GGA-PBEsol run on orthorhombic TiNiSi, +1% equibiaxial strain in (001) finished: cell parameter a = 6.152 Å, cell parameter along the b axis = 3.663 Å, length of lattice vector c = 6.904 Å, mass density = 5.749 g/cm^3, mean NN distance = 2.386 Å, min. Ni–1NN distance = 2.290 Å; vs experiment: TiNiSi (Pnma): a = 6.148, b = 3.67, c = 7.017 Å (diffraction, on the paper's own axes)
DFT-LDA run on InGaN2 (P-4m2), -0.5% equibiaxial strain in (001) finished: strain energy = 0.408 meV per atom, mean in-plane stress σ∥ (positive = tensile) = -1.003 GPa
GGA-PBE run on SnSi5C6 (P3m1), +3% uniaxial strain along [11-20], other dimensions held finished: average electron effective mass = 0.38 mₑ
r²SCAN run on Ba2SrTi3O9 (Pmm2), +0.5% axial strain in the [100] direction finished: strain energy = 0.205 meV per atom, uniaxial tensile stress (negative in compression) = 1.193 GPa
HSE06@PBE run on wurtzite AlSb finished: theoretical minimum vertical band gap = 1.571 eV; vs experiment: AlSb (cubic): smallest direct gap = 2.3 eV (4.2 K, at the Γ point)
MACE-MPA-0 (machine-learned potential) run on TaNbP2 (Imm2), +1% axial strain in the [010] direction finished: V/N = 15.6 Å³/atom
r2SCAN+rVV10 run on CoSnH3 (Cmcm), external pressure of 4 GPa finished: electronic DOS in a window of about ±0.2 eV centered on the Fermi energy = 0.319 states/eV per atom
GGA-PBEsol run on KTiOTe (Pmm2), +2% equibiaxial strain in (010) finished: magnetic moment per atom = 0.26 Bohr magnetons per atom
GGA-PBE run on HfTi2IrSi4 (Pm), +2.4% biaxial strain in (001), no Poisson relaxation finished: electronic DOS in a window of about ±0.2 eV centered on the Fermi energy = 0.527 states/eV per atom, strain energy = 18.45 meV per atom, mean in-plane stress σ∥ (positive = tensile) = 7.814 GPa
optB88-vdW run on HfZrN2 (P4/mmm) finished: V/N = 12.0 Å³/atom
SevenNet-l3i5 (machine-learned potential) run on GaSn (Imm2), -1% equibiaxial strain in (001) (remark: doubtful: it relaxed to a cell whose proportions differ from the given one's by over 8%) finished: strain energy = 0.795 meV per atom, mean in-plane stress σ∥ (positive = tensile) = -0.518 GPa
GGA-PBEsol run on BaSrMn2O6 (P63/mmc), +2% biaxial strain in the (0001) plane (remark: not the ground state) finished: magnetic moment per atom = 0.60 Bohr magnetons per atom
GGA-PBEsol run on Ga5AlN6 (Cm) finished: heat of formation = -0.77 eV atom⁻¹
GGA-PBEsol run on CuGaS2 (P3m1) finished: V/N = 18.4 Å³/atom; vs experiment: CuGaS2 (I-42d): volume = 18.72 Å³/atom (diffraction)
r2SCAN+rVV10 run on KBiHf2O6 (Pmm2) finished: average electron effective mass = 1.21 mₑ
r²SCAN run on In4AlNAs4 (Cm) finished: heat of formation = -0.30 eV atom⁻¹
MACE-MPA-0 (machine-learned potential) run on MgCdO2 (P3m1), on the lattice of MgZnO2 finished: C44 = 12.05 GPa, polycrystalline Poisson's ratio ν (Hill average) = 0.469, longitudinal wave speed cL in a polycrystal = 6.208 km/s, speed of sound (shear waves, polycrystal) = 1.512 km/s, Debye temperature (elastic) = 223.0 K
GGA-PBE run on Ba2TiCrO6 (P4/mmm) finished: V/N = 12.6 Å³/atom
PET-OMat-S (machine-learned potential) run on MnO (R-3m) (remark: doubtful) finished: V/N = 11.5 Å³/atom; vs experiment: MnO (Fm-3m): volume = 11.02 Å³/atom (diffraction)
HSEsol run on HfTiSi2O8 (I-4m2), +2.4% equibiaxial strain in (001) finished: theoretical VBM–CBM gap = 3.88 eV
CHGNet 0.3.0 (machine-learned potential) run on MgZnO2 (P3m1), +3% biaxial strain in (0001), no Poisson relaxation finished: strain energy = 17.46 meV per atom, mean in-plane stress σ∥ (positive = tensile) = 7.164 GPa
DFT-LDA run on Sn4SSe6Te (Pm) finished: theoretical VBM–CBM gap = 0.00 eV
PET-OMAD-S+D3(BJ) (machine-learned potential) run on GeSiC2 (P-6m2), +0.5% axial strain in the [0001] direction finished: V/N = 14.2 Å³/atom
PBE0 run on PbTi2SnO6 (P4/mmm) finished: theoretical VBM–CBM gap = 2.76 eV
GGA-PBEsol run on Ti4SiGe3 (Pmm2) (remark: doubtful) finished: electronic DOS in a window of about ±0.2 eV centered on the Fermi energy = 0.469 states/eV per atom
GGA-PBEsol run on MgZn4Se3Te2 (R3m) finished: heat of formation = -0.59 eV atom⁻¹
GFN1-xTB (tight binding) run on Si5GeN8 (Cc), -1% equibiaxial strain in (001) finished: average electron effective mass = 1.15 mₑ
DFT-LDA run on ZrNbSi2 (Pmmm) finished: heat of formation = -0.49 eV atom⁻¹
GGA-PBEsol run on NiSi2 (Fm-3m), -4.5% uniaxial strain along [001], other dimensions held finished: mean NN distance = 2.300 Å, min. Si–1NN distance = 2.300 Å, longest Si–X distance (X = first-shell neighbor) = 2.300 Å
MACE-MPA-0 (machine-learned potential) run on Mg2CdZnO4 (Pm), -0.8% biaxial strain in the (001) plane finished: V/N = 13.2 Å³/atom
PET-OMat-S (machine-learned potential) run on NbSiC2 (R3m) finished: K0 = 184 GPa
SevenNet-0 (machine-learned potential) run on Rb2PtC2 (P-3m1) finished: C44 = 4.53 GPa, polycrystalline Poisson's ratio ν (Hill average) = 0.315